- V3Ti (P4/nmm, No. 129), (100) face, 8.9 Å film: vdW-DF-C09 work function φ 3.06 eV
- GaVHf (P4/nmm, No. 129), (100) face, 5.5 Å film: HSE06 hybrid DFT (remark: doubtful: it includes the strain energy of another functional's geometry) E_surf 2.43 J/m^2
- wolframite-type ScTaO4 (P2/c), Re substituting for Ta, 1 in 4: MN15 calculated gap between the highest occupied and lowest unoccupied levels 3.895 eV, net magnetic moment of the simulation cell (spin only) 2 Bohr magnetons
- BiAgNi6 (P4/mmm, No. 123): HSE06 hybrid DFT (remark: doubtful) magnetic moment per atom 0.44 μB/atom
- InLaMgSr (F-43m, No. 216), (110) face, 14.0 Å film: HSE06 hybrid DFT (remark: doubtful: it includes the strain energy of another functional's geometry) E_surf 0.65 J/m^2
- Hg2NaRbBr6 (R-3, No. 148): HSE06 hybrid DFT formation energy -1.10 eV per atom
- TaW2MoP4 (P-6m2): r2SCAN meta-GGA electronic density of states near the Fermi level (within about 0.2 eV) 0.391 states/eV per atom
- chalcopyrite ZnSiAs2 (I-42d): HLE17 calculated width of the largest electronic gap close to E_F 1.332 eV, calculated gap between the highest occupied and lowest unoccupied levels 1.332 eV; vs measured: band gap 1.74 eV (chalcopyrite, 298 K, pseudodirect)
- L10 IrV: r2SCAN meta-GGA unit-cell edge length a 2.740 Å, lattice parameter c 3.636 Å; vs measured: a = 2.74, c = 3.68 Å (tetragonally distorted CsCl type)
- PtRu2W (Cmcm, No. 63): MACE-MPA-0 (machine-learned potential) shear modulus (VRH average) 157.5 GPa, Young's modulus (Voigt–Reuss–Hill average) 410.7 GPa, largest normal-mode wavenumber at the simulation cell's Brillouin-zone center 219.2 cm^-1, Hill-averaged Poisson ratio 0.304, polycrystalline longitudinal sound velocity 5.839 km/s, transverse acoustic velocity v_T in polycrystalline form 3.099 km/s
- monoclinic GaTe, tin dopant on a tellurium site (site 3 of 3), 1 in 18: r2SCAN+D3(BJ) unit-cell edge length a 17.34 Å, b-axis lattice constant 4.129 Å, lattice parameter c 10.37 Å, ⟨d⟩ from the doped site to its 3 NNs 2.665 Å, relative change in volume per atom -2.287 %
- PtSbSe (Pmn21, No. 31): MACE-MPA-0 (machine-learned potential) cell volume per atom 22.6 Å^3/atom
- Sc3SbSe2 (C2/c), (010) surface, 17.6 Å film: r2SCAN+SOC work function φ 3.70 eV
- β-Ti3Au (Pm-3n): r2SCAN+rVV10 electronic density of states near the Fermi level (within about 0.4 eV) 0.982 states/eV per atom
- kesterite SnZnCuAgSe4, germanium dopant on a tin site, 1 in 4: HSE06 hybrid DFT (remark: doubtful) calculated width of the largest electronic gap close to E_F 0.930 eV; vs measured: SnZnCuAgSe4 (alloy, I-4): band gap 1.12 eV (film)
- Pd2Ta3 (I4/mmm, No. 139): r2SCAN-L electronic density of states near the Fermi level (within about 0.4 eV) 0.730 states/eV per atom
- Ga4AuPtRh8Fe2 (I4/mmm, No. 139): HSE12s (remark: doubtful: it relaxed to a cell whose proportions differ from the given one's by over 8%) magnetic moment per atom 0.81 μB/atom
- Nb2TaKRb2O9 (P3m1, No. 156): r2SCAN meta-GGA cell volume per atom 13.3 Å^3/atom
- SrAu2Ag2 (I4/mmm), Li substituting for Ag, 1 in 10: rev-vdW-DF2 (remark: doubtful: it includes the strain energy of another functional's geometry) substitutional energy -0.68 eV
- TiTa2O6 (P42/mnm, No. 136), neutral missing tantalum atom, 36-atom cell: r2SCAN meta-GGA electronic density of states near the Fermi level (within about 0.4 eV) 0.206 states/eV per atom, spin polarization P close to the Fermi level 49.72 %, net magnetic moment of the simulation cell (spin only) 2.997 Bohr magnetons, highest spin magnetic moment among all atomic sites 0.698 Bohr magnetons
- TaHfGe (Pnma, No. 62): WC (remark: doubtful: it includes the strain energy of another functional's geometry) formation energy -0.61 eV per atom
- HgMg3Se2Te2 (Amm2, No. 38): DFT-LDA (remark: doubtful: it includes the strain energy of another functional's geometry) formation energy -0.80 eV per atom
- Ni2PtCo2 (C2/m, No. 12), (001) face, 4.0 Å film: HSE06 hybrid DFT (remark: doubtful: the run may have ended in a false, metastable or unconverged electronic or spin state) work function φ 4.17 eV
- Zn4Au3Ba2Ge (P-4m2, No. 115), neutral native gold interstitial, 30-atom cell: DFT (PBEsol) electronic density of states near the Fermi level (within about 0.4 eV) 0.430 states/eV per atom